Formula & Space group & Case & Theory & Remark & Result & experimental value \\
\hline
Ge$_4$SeTe$_3$ & Pm, #6 & - & PBEsol & - & calculated smallest direct gap 0.276 eV & - \\
MgCdSn$_4$O$_6$ & Pm, #6 & - & GAM & - & calculated smallest direct gap 1.167 eV & - \\
Ni2In-type strontium fluoride & - & - & PBEsol & - & calculated smallest direct gap 6.012 eV & - \\
Ag$_2$HgSiS$_2$Se$_2$ & Fmm2, #42 & - & revM11 & - & calculated smallest direct gap 5.731 eV & - \\
lutetium pyrosilicate & C2/m, #12 & shear strain of +1.12% between the [001] and [010] directions & PBEsol & - & calculated smallest direct gap 4.644 eV & unstrained Lu2Si2O7 (C2/m): optical gap 7.15 eV (10 K, exciton peak in synchrotron VUV luminescence excitation) \\
SrPbMgH6 & P3m1 & - & SCAN0 & - & calculated smallest direct gap 3.950 eV; median energy of the optical transitions 6.250 eV & - \\
BaTa$_2$As$_2$O$_{11}$ & R$\bar{3}$m, #166 & shear strain of +4.5% between the [1$\bar{1}$00] and [11$\bar{2}$0] directions & HSE06 & - & calculated smallest direct gap 4.254 eV & - \\
Ba$_5$Bi$_2$OSe & P4/mmm, #123 & keeping the Ba$_5$Bi$_2$OTe lattice & M06-SX & - & calculated smallest direct gap 0.980 eV & - \\
CsInBr3 & R-3 & - & HSE06 & - & calculated smallest direct gap 1.834 eV & - \\
InGa3N4 & R3m & - & HSE06 & - & calculated smallest direct gap 1.747 eV & InGa3N4 (alloy, P63mc): band gap 2.55 eV (film, 105 nm, 295 K, optical transmission) \\
Be3Zn4S5Se2 & R3m & +4.5% shear strain between [1-100] and [0001] & r2SCAN & - & calculated smallest direct gap 3.204 eV & - \\
InGa$_3$P$_4$ & P3m1, #156 & -1% biaxial strain parallel to (10$\bar{1}$0) & HSE06 & - & calculated smallest direct gap 1.664 eV & - \\
Pb$_2$Y$_2$ZnW$_2$O$_{12}$ & R$\bar{3}$, #148 & - & PBE0 & - & calculated smallest direct gap 4.519 eV & - \\
CH8N4O4S & P-1 & at 1.5 GPa & r2SCAN+D3(BJ) & - & calculated smallest direct gap 5.891 eV & - \\
In$_2$TeS & Ima2, #46 & - & r2SCAN+rVV10 & - & calculated smallest direct gap 0.154 eV & - \\
thortveitite-type indium disilicate & - & +0.8% uniaxial strain parallel to [001] & LAK & - & calculated smallest direct gap 3.813 eV & - \\
C$_2$H$_8$CdI$_2$N$_4$Te$_2$ & P2$_1$/c, #14 & - & r2SCAN+rVV10 & - & calculated smallest direct gap 2.692 eV & - \\
Au$_3$PS$_4$ & I$\bar{4}$2m, #121 & - & r2SCAN & doubtful: the gap is so narrow that the bands may be crossed or inverted & calculated smallest direct gap 0.274 eV & - \\
α-tetrathiafulvalene (C$_6$H$_4$S$_4$) & P2$_1$/c, #14 & - & HSE06+D3(BJ) & - & calculated smallest direct gap 2.217 eV & - \\
C$_6$H$_8$N$_{10}$O$_{10}$ & P$\bar{1}$, #2 & external pressure of 6 GPa & HSE06+D3 & - & calculated smallest direct gap 3.247 eV & - \\
C2H6Hg2O6Te2 & C2/c & at 6 GPa & optB88-vdW & - & calculated smallest direct gap 1.825 eV & - \\
scandium(III) telluride & Fddd, #70 & shear strain of +1.2% between the [100] and [001] directions & HSE06 & - & calculated smallest direct gap 0.684 eV; energy relative to the unstrained cell 0.383 meV/atom; shear stress 0.341 GPa & - \\
HgInTeI & P3m1, #156 & +1.6% biaxial (0001) strain at constant perpendicular cell length & HSE06+D3 & - & calculated smallest direct gap 1.197 eV; hole mass (harmonic mean over directions) 0.353 m_e; energy relative to the unstrained cell 3.197 meV/atom; mean in-plane stress, positive in tension 0.775 GPa & - \\
C$_3$H$_{12}$AlN & R3m, #160 & external pressure of 3 GPa & evGW@r2SCAN & - & calculated smallest direct gap 9.474 eV & - \\